Computed values

SevenNet-l3i5 (machine-learned potential) predicts that AlIn5N6 [Cm] has a volume of 15.1 Å³ per atom. r2SCAN gives ordered Zn0.5Hg0.5S [P4/mmm, No. 123] a volume of 18.8 Å³ per atom. EAM (force field) predicts that TiCoNi2Al2 [Amm2, No. 38] (remark: doubtful: it relaxed to a cell whose proportions differ from the given one's by over 8%; without LO-TO splitting) has a highest zone-center phonon of 316 cm⁻¹. r2SCAN predicts that ZrNbB4 [P6/mmm, No. 191] (on the lattice of TiNbB4) has a bulk modulus of 382 GPa. PBEsol gives MnO [I-4m2, No. 119] (remark: doubtful) a density of states within about 0.4 eV of the Fermi level of 0.059 states/eV per atom. PBE gives wurtzite InAs [P63mc, No. 186] (on the lattice of InP) (remark: doubtful: the gap is so narrow that the bands may be crossed or inverted) a calculated band gap of 0.09 eV. Experiment gives InAs (wurtzite, P63mc) a band gap of 0.48 eV (nanostructure, 10 K, polarized photocurrent spectroscopy). PBEsol predicts that a two-dimensional crystal of W2MoS6 (+4.8% uniaxial strain along a shortest lattice vector) has a lattice constant a of 3.295 Å, a lattice constant b of 16.16 Å, a mean distance to the nearest neighbour of 2.383 Å, a height between the outermost atoms of 3.090 Å, a shortest distance from W to its first shell of neighbours of 2.377 Å and a longest distance from W to its first shell of neighbours of 2.425 Å. PBE predicts that RuFe [Cmmm, No. 65] (at 16 GPa) has a density of states within about 0.2 eV of the Fermi level of 1.276 states/eV per atom, a mean Fermi velocity of 3.898 10⁵ m/s, a spin polarisation near the Fermi level of -4.36 % and a largest spin moment on one atom of 2.459 μB. PBEsol predicts that CuZnSn4O10 [Amm2, No. 38] (remark: doubtful: the gap is so narrow that the bands may be inverted) has a hole mass (harmonic mean over directions) of 3.656 m_e. SevenNet-0 (machine-learned potential) gives LaLuO3 [P3m1, No. 156] a volume of 14.8 Å³ per atom. PBE predicts that ScPb2TaO6 [Amm2, No. 38] has a hole mass (harmonic mean over directions) of 0.599 m_e. PBE predicts that a two-dimensional crystal of MoReSe4 (on the lattice of MoReS4) has a density of states within about 0.2 eV of the Fermi level of 0.397 states/eV per atom. r²SCAN+D4 gives Al2Se2Te [R3m, No. 160] a density of states within about 0.2 eV of the Fermi level of 0.184 states/eV per atom. r2SCAN gives dyscrasite (Ag3Sb) [Pmm2, No. 25] (-1.6% uniaxial strain along [100]) a lattice constant a of 3.138 Å, a lattice constant b of 4.739 Å, a lattice constant c of 5.274 Å, a density of 9.429 g/cm³, a mean distance to the nearest neighbour of 2.925 Å and a shortest distance from Sb to its first shell of neighbours of 2.968 Å. Experimentally, Ag3Sb (Pmm2) has a = 3.008, b = 4.828, c = 5.214 Å (diffraction, on the paper's own axes). Experimentally, unstrained Ag3Sb (dyscrasite, Pmm2) has a density of 9.74 g/cm³. r2SCAN predicts that ZrCd3 [Pm-3m, No. 221] (remark: without LO-TO splitting) has a highest zone-center phonon of 173 cm⁻¹. vdW-DF-cx predicts that ordered Ta0.5Nb0.5B [R-3m, No. 166] (on the lattice of TaWB2) has a density of states within about 0.2 eV of the Fermi level of 0.192 states/eV per atom and a mean Fermi velocity of 6.324 10⁵ m/s. PBE predicts that InGaN2 [Pmn21] (-1% uniaxial strain along [010]) has a longest distance from Ga to its first shell of neighbours of 2.026 Å and a mean transverse strain of 0.300 %. LAK predicts that HfNb2N3 [P-3m1] (on the lattice of HfZr2N3) has a density of states within about 0.2 eV of the Fermi level of 0.475 states/eV per atom. LAK gives LiYZnP2 [Pmmm] (remark: doubtful: it includes the strain energy of another functional's geometry) a formation energy of -0.72 eV per atom. PBE gives Lu2Ni2In [P4/mbm, No. 127] a density of states within about 0.2 eV of the Fermi level of 0.629 states/eV per atom. PBEsol predicts that ordered Sc0.8Al0.2N [R-3m, No. 166] has a formation energy of -1.94 eV per atom. PBE gives fcc Ir a bulk modulus of 351 GPa. Measurements on it find a bulk modulus of 355 GPa (fcc). PBE gives ferroelectric LiNbO3 [R3c] (+0.8% uniaxial strain along [0001]) a calculated smallest direct gap of 3.534 eV. When unstrained LiNbO3 (R3c) is measured, the smallest direct gap is 3.8 eV (single crystal, optical absorption). r2SCAN predicts that RbLaS2 [R-3m, No. 166] (-2.4% biaxial strain in the (10-10) plane) has an energy relative to the unstrained cell of 8.863 meV/atom and a mean in-plane stress, positive in tension of -1.972 GPa.